Simulation summary

When Rb$_{2}$KVOF$_{5}$ (I4mm, No. 107) is calculated with PBEsol, the largest spin moment on one atom is 0.990 μB.

When B19 WIr is calculated with r2SCAN, the volume is 14.9 Å³/atom. When it is measured, the volume is 14.78 Å³/atom (diffraction).

We ran PBEsol+DMFT on TiCoPdGa (F$\bar{4}$3m, No. 216) and found that its largest lasting moment of a d shell in the paramagnet is 0.734 μB and its largest instantaneous moment of a d shell is 1.582 μB.

We ran PBEsol on Mn$_{2}$Fe$_{3}$Ni$_{3}$ (P4mm, No. 99) (remark: doubtful) and found that its density of states within about 0.4 eV of the Fermi level is 1.066 states/eV per atom, its spin polarisation near the Fermi level is 32.21 % and its largest spin moment on one atom is 2.770 μB.